Simulation summary

ZrSiO4 (I41/amd)
functional: HSE06 hybrid DFT
Heyd–Scuseria–Ernzerhof (HSE06) bulk modulus B: 226 GPa
HSE06 shear modulus G: 107 GPa
E (HSE06): 278 GPa
expt.: bulk modulus 227 GPa (zircon, tetragonal, single crystal, high-pressure single-crystal XRD), shear modulus 109 GPa (zircon, single crystal, 298 K, isotropic average, nonmetamict), Young's modulus 206 GPa (zircon)

PSbTh2 (R-3m, no. 166)
functional: GGA-PBEsol
crystallographic density D_x: 9.27 g/cm³
formation energy with respect to competing phases: -9 meV per atom
density of states at the Fermi level: 0.42 per eV per atom

Sc4C2Cl5 (C2/m)
functional: r2SCAN+rVV10
elongation of the equilibrium crystal shape: 2.06
Wulff shape flatness: 1.216
surface area fraction of the dominant form on the equilibrium crystal shape: 42 %
average surface energy γ_avg of the Wulff particle: 0.44 J/m2
formation energy of a 5 nm nanoparticle: -1.767 eV per atom
Wulff crystal sphericity: 0.79

(0001)-oriented LaNi6Si4 surface (P-6m2, no. 187), no spin
functional: r2SCAN meta-GGA
E_surf: 1.66 J/m2

Bi24OsS48Sb7 (P1, no. 1)
functional: HSE06 hybrid DFT
computed band-gap energy: 1.24 eV

Mg3O8V2 (Cmce, no. 64)
functional: r2SCAN+rVV10
shear modulus of elasticity: 72 GPa
tensile modulus: 180 GPa

SrPdZr7O16 (P1), no spin
functional: r2SCAN0
E_f: -3.48 eV per atom

Mo5Ti (C2/m, no. 12)
functional: r2SCAN meta-GGA
E_f: -0.12 eV per atom

Cu4HfTe4 (P-43m, no. 215)
functional: HSE06 hybrid DFT
computed direct band gap: 2.31 eV
bandgap calculated with spin–orbit coupling (SOC): 2.06 eV

Al5O12Y3 garnet
functional: a calculation of Ce³⁺'s light (r2SCAN+U ΔSCF and a learned potential's force constants)
linewidth of each of the two Ce(III) emission sub-bands at room temperature: 263 meV

C3Ca4N2Ni3 (C2/m, no. 12), interstitial O atom
functional: r2SCAN meta-GGA
binding energy for single-O insertion: 4.43 eV
V(host + one O atom) − V(host): 26.3 Å^3
Δμ_tot of the cell upon incorporation of a single O atom: 0.00 Bohr magnetons

AgInW2O8 (P2/c)
functional: HSE06 hybrid DFT
computed band-gap energy: 3.43 eV
expt.: AgInW2O8 (P2/c): band gap 3.12 eV (nanostructure, UV-vis diffuse reflectance)

MoSi2-type HfPd2
functional: r2SCAN meta-GGA
mean atomic volume: 16.8 Å^3/atom

(3 1 0)-oriented cubic K2O3Sn2 surface
functional: r2SCAN+rVV10
remark: may be polar
E_surf: 0.72 J/m2

(1 1 0)-oriented BeGeSb2 surface (I-42d, no. 122)
functional: r2SCAN meta-GGA
remark: on (110), with the saddle 0.46 eV below the gas
r2SCAN E_act for surface dissociation of H2O (gas-phase initial state): 0.00 eV

Ba3O7Sn2 (I4/mmm, no. 139)
functional: r2SCAN, without spin-orbit coupling, over all directions
conduction-band effective mass: 0.39 m0

(1 1 1)-oriented L12 Pd3Ti surface, sites: 2
functional: the study of adsorption in the RPA (on RPBE's orbitals and structures)
ΔE_RPA(top − best non-top site) for CO: 0.28 eV

AlSe8Zr4 (F-43m, no. 216)
functional: r2SCAN meta-GGA
bulk modulus K: 61 GPa

AlFe3 (P6_3/mmc, no. 194)
functional: r2SCAN meta-GGA
mean atomic volume: 12.2 Å^3/atom

N4Th3 (R-3m, no. 166)
functional: r2SCAN meta-GGA
E_f: -1.84 eV per atom
expt.: formation enthalpy -1.93 eV/atom (298 K)

(11-20)-oriented NiAs-type PbPt surface
functional: r2SCAN meta-GGA
E_surf: 0.81 J/m2

(1 1 0)-oriented InLaZn3 surface (Cmme, no. 67)
functional: r2SCAN meta-GGA
remark: on (110), N next to La, H to La and Zn
dissociation barrier of adsorbed NH3 (r2SCAN): 1.27 eV
r2SCAN E_act for surface dissociation of NH3 (gas-phase initial state): 0.39 eV
E_TS(NH3 dissociation, r²SCAN): 0.39 eV

LaTlZn (P6_3/mmc, no. 194)
functional: r2SCAN meta-GGA
maximum local magnetic moment: 0.06 Bohr magnetons
net magnetization: 0.02 T
abs((N_↑ − N_↓)/(N_↑ + N_↓)) at E_F: 2 %

AgAl3As2Te2 (P-4m2, no. 115)
functional: r2SCAN+rVV10, without spin-orbit coupling, averaged at 300 K, over all directions
⟨m_h*⟩: 0.71 m0

CdO32Sn15Ti8 (Cm, no. 8)
functional: r2SCANh
computed band-gap energy: 1.86 eV

(1 1 0)-oriented CdMg4Tl3 surface (P4/mmm, no. 123)
functional: r2SCAN meta-GGA
work function: 3.83 eV

Ag3InGa2Se6 (I-4), Cr on Ga's site
functional: the study of a defect (r2SCAN+rVV10, against HSE06's band edges)
ΔH_f of the defect at E_F = E_VBM + E_g/2 in its most favorable growth limit: 1.24 eV

antifluorite Li2O
functional: a search for hops corrected in HSE06 (with a learned potential, which alone relaxed some or all structures)
remark: here with no correction for the supercell's size
copper interstitial migration energy along the most favorable pathway (HSE06): 0.749 eV

rutile O2Ru
functional: r2SCAN meta-GGA
crystallographic density D_x: 7.03 g/cm³
crystal binding energy relative to isolated atoms: 5.19 eV per atom
density of states at the Fermi level: 0.38 per eV per atom
expt.: density 7.05 g/cm³, cohesive energy 5.02 eV per atom (heats of formation)

Pd2Sb3Te (P-3m1)
functional: r2SCAN+rVV10
computed band-gap energy: 0.00 eV

Al3C3Y (P6_3/mmc, no. 194)
functional: r2SCAN+rVV10
shear modulus of elasticity: 147 GPa
tensile modulus: 343 GPa

FePuSi2 (P2_1/m, no. 11)
functional: r2SCAN meta-GGA
net magnetization: 0.00 μB per atom